Calculated properties

Crystal  Symmetry  System  measured  Theory  Remark  Result
MoTaSe₃Te  P3m1  -1.5% [11̄00] uniaxial strain  -  rev-vdW-DF2  -  unit cell dimension a 3.397 Å; lattice parameter c 13.26 Å; ρ 7.961 g/cm3; average nearest-neighbor distance 2.597 Å; shortest bond length from Se to its first coordination sphere 2.554 Å; distance from Se to its farthest first-shell neighbor 2.583 Å
Ge₃Ta₅C₅Sn₃  P3m1  under 8 GPa  -  rev-vdW-DF2  -  unit cell dimension a 3.251 Å; lattice parameter c 29.08 Å; ρ 9.601 g/cm3; average nearest-neighbor distance 2.195 Å; shortest bond length from Ta to its first coordination sphere 2.019 Å; distance from Ta to its farthest first-shell neighbor 2.721 Å
InYCa₂Te₅  P2₁  -  -  PET-OMAD-S (machine-learned potential)  -  atomic volume 31.0 Å³ per atom
GaY3N4  Pm  -  -  HSE06@PBE  -  calculated lowest direct bandgap 2.162 eV
V₂Na₂O₅F₂  C2/c  -  -  PBE+U  -  largest local magnetic moment (spin contribution) 0.000 μB
NbPb₂ScO₆  Pmm2  -  -  DFT (LDA)  doubtful  directionally averaged hole effective mass (harmonic mean) 0.555 m_e
GeSiO₄  Pmn2₁  -  -  DFT-PBEsol  -  distance from Si to its farthest first-shell neighbor 1.812 Å
Ti₂LiSe₄  Fd3̄m  using the LiTi₂S₄ cell parameters  -  TPSS  doubtful  density of electronic states g(E) within roughly 0.4 eV on either side of the Fermi level 0.465 states/eV per atom
ZnCdMgO₃  P3m1  -  -  DFT-PBEsol  -  incompressibility 161 GPa
Si2P2O  Cmc21  -  -  PBEsol+D3  -  conduction-band effective mass 0.48 m_e
Al₂Ga  I4/mmm  under 4 GPa  -  DFT-PBE  without LO-TO splitting  maximum zone-center phonon frequency (no LO-TO splitting) 295 cm⁻¹
TaAlBa₂O₆  P4/mmm  -  -  HSE06@PBE  -  calculated electronic band gap 2.78 eV
GaB₅P₃As₃  P3m1  -  -  PET-OMat-S (machine-learned potential)  -  E_f -0.09 eV per atom
ZrGeO4  R-3m  +1.2% shear strain between [1-100] and [0001]  -  DFT (LDA)  -  strain-induced change in total energy 0.164 meV/atom; shear component of the stress tensor 0.171 GPa
wurtzite ZnS  -  -  band gap 3.91 eV (2H, 2 K, gap at Gamma)  GW (G0W0@LDA)  -  calculated lowest direct bandgap 3.448 eV
R8 Ge  -  -  Ge (diamond cubic, Fd-3m): density 5.323 g/cm³ (293 K)  DFT-PBEsol  -  ρ 5.892 g/cm3; average nearest-neighbor distance 2.479 Å; unit cell dimension a 9.847 Å; lattice parameter c 5.850 Å; minimum distance from Ge to any other atom 2.479 Å
B2 ZrCu  -  -  -  DFT-PBEsol  -  atomic volume 16.8 Å³ per atom
Ge5C3  P-43m  -  -  DFT-PBEsol  -  ρ 5.795 g/cm3; average nearest-neighbor distance 2.080 Å; unit cell dimension a 4.854 Å; average of the 4 shortest interatomic distances from the Ge site 2.138 Å
tetragonal WSi2  I4/mmm  -2.4% uniaxial strain along [001]  WSi2 (I4/mmm): highest zone-centre phonon 450 cm⁻¹ (film, Raman scattering)  PET-MAD-S 1.6 (machine-learned potential)  without LO-TO splitting  maximum zone-center phonon frequency (no LO-TO splitting) 477 cm⁻¹
Rh  -  -  shear modulus 148.9 GPa (polycrystal, 293 K), Young's modulus 372 GPa (fcc), C11 413 GPa (fcc, 300 K), C12 194 GPa (fcc, 300 K)  SCAN  -  density of electronic states g(E) within roughly 0.2 eV on either side of the Fermi level 1.184 states/eV per atom; average band velocity magnitude at EF 6.598 10⁵ m/s; Voigt–Reuss–Hill shear modulus 173.3 GPa; polycrystalline Young's modulus (Hill) 435.0 GPa; C11 474.2 GPa; C12 206.4 GPa
Mo₂WTaP₄  Amm2  -  -  revTPSS  -  density of electronic states g(E) within roughly 0.2 eV on either side of the Fermi level 0.391 states/eV per atom
AlTlH₄  I4/mcm  -  -  DFT-PBE  -  unit cell dimension a 4.892 Å; lattice parameter c 12.13 Å; ρ 5.387 g/cm3; average nearest-neighbor distance 1.913 Å; minimum distance from Tl to any other atom 2.775 Å
MnMg₃Cs₄F₁₂  R3̄m  -  -  PBE+U  -  unit cell dimension a 6.255 Å; lattice parameter c 29.98 Å
NiZnO2  P-4m2  -  -  DFT-PBEsol  not the ground state  E_f -0.89 eV per atom
zinc-blende GaN  -  using the AlN cell parameters  unstrained GaN (F-43m): highest zone-centre phonon 552 cm⁻¹  DFT-PBE  without LO-TO splitting  maximum zone-center phonon frequency (no LO-TO splitting) 594 cm⁻¹
Al₂In₄N₄AsP  Cm  +3% [010] uniaxial strain  -  DFT-PBEsol  -  strain-induced change in total energy 5.598 meV/atom; uniaxial stress (tension positive) 3.569 GPa
paraelectric LiNbO3  R-3c  -  -  SevenNet-0 (machine-learned potential)  -  minimum optical phonon frequency ω_min at the Γ point (imaginary modes negative) -206.9 cm⁻¹
Pb₂SSe  R3̄m  under 0.5 GPa  PbS0.5Se0.5 (alloy, Fm-3m) at ambient pressure: band gap 0.33 eV (300 K)  LDA (VWN)  doubtful: the gap is so narrow that the bands may be crossed or inverted  calculated lowest direct bandgap 0.136 eV
TaScSr₂O₆  P4/mmm  -  -  DFT-PBEsol  -  ρ 6.256 g/cm3; average nearest-neighbor distance 2.128 Å; unit cell dimension a 4.027 Å; lattice parameter c 8.135 Å; average of the 6 shortest interatomic distances from the Sc site 2.050 Å
Ru₄WTaTi₂  P4/mmm  -  -  PET-OMat-S (machine-learned potential)  -  incompressibility 232 GPa
TiSiN₂O  Cc  +1.2% equibiaxial strain in (010)  -  DFT-r2SCAN  -  distance from Ti to its farthest first-shell neighbor 1.941 Å; strain component in the direction normal to (010) -1.304 %
HfSiC₂  P3m1  -  -  DFT-PBE  doubtful: the cell is unstable against strain in DFT  C11 284.9 GPa; C12 95.51 GPa; C13 94.21 GPa; C33 355.7 GPa; C44 -5.42 GPa